Simulation summary

LaZn5 [P6/mmm] by PBE (remark: doubtful: it includes the strain energy of another functional's geometry) -> ΔEf -0.3 eV atom⁻¹; vs expt.: formation enthalpy -188 kJ/mol (give or take 0.039, at 298 K, by solution calorimetry in tin)
GaSe (gallium selenide) [P6_3/mmc, #194] by r2SCAN+rVV10 (remark: doubtful: it includes the strain energy of another functional's geometry) -> ΔEf -0.4 eV atom⁻¹; vs expt.: GaSe (phase not stated): formation enthalpy -0.759 eV/atom (298 K, combustion calorimetry)
Mn4Al13P4 (manganese aluminum phosphide) [F-43m, #216] by PBE -> ΔEf -0.2 eV atom⁻¹
K2ZnZrO4 (potassium zinc zirconium oxide) [F-43m, #216] by PBEsol (remark: doubtful: it includes the strain energy of another functional's geometry) -> ΔEf -2.0 eV atom⁻¹